Simulation summary

Formula & Symmetry & System & Functional & Remark & Result & experiment \\
\hline
monoclinic Ge$_3$C & Cm, monoclinic & - & LDA & doubtful: it includes the strain energy of another functional's geometry & enthalpy of formation 0.6 eV/atom & - \\
trigonal Pb$_2$Si$_6$CGe$_7$ & P3m1, trigonal & - & PET-OMat-S (machine-learned potential) & without LO-TO splitting & highest phonon wavenumber at q = 0 (without LO–TO splitting) 690 cm-1 & - \\
EuZn2PAs & P3m1 & - & PBEsol & - & net magnetic moment μ 1.4 μ_B/atom & - \\
orthorhombic Ta$_2$WMo$_3$ & Amm2, orthorhombic & applied [001]–[100] shear of +2.25% & EAM (force field) & - & strain energy per atom 2.823 meV per atom; shear stress 2.459 GPa & - \\
antifluorite rubidium selenide & Fm-3m, cubic & - & PBEsol & - & atomic volume 42 Å^3/atom & volume = 42.97 Å³/atom (diffraction) \\
wolframite-type ScTaO4 & P2/c & - & PBE & - & enthalpy of formation -3.2 eV/atom & - \\
tetragonal InAl$_2$P$_3$ & I-4m2, tetragonal & - & LAK & doubtful: it includes the strain energy of another functional's geometry & enthalpy of formation -0.6 eV/atom & - \\
galena (lead sulfide) & - & - & PBE & - & atomic volume 27 Å^3/atom & volume = 25.98 Å³/atom (200 K, diffraction) \\
PbRhAs2 & R3m & at 4 GPa & PBE & doubtful: it relaxed to a cell whose proportions differ from the given one's by over 8% & atomic volume 26 Å^3/atom & - \\
CuAu-type NiPt & - & - & PBE & without LO-TO splitting & highest phonon wavenumber at q = 0 (without LO–TO splitting) 230 cm-1 & - \\
PbPdCo2O4 & P2/m & -0.75% uniaxial strain along [010] & PBEsol & - & atomic volume 11 Å^3/atom & - \\
B2 YIr & Pm-3m, cubic & - & LDA & doubtful & density of electronic states g(E) within roughly 0.2 eV on either side of the Fermi level 0.242 states/eV per atom; average Fermi velocity 2.358 10⁵ m/s & - \\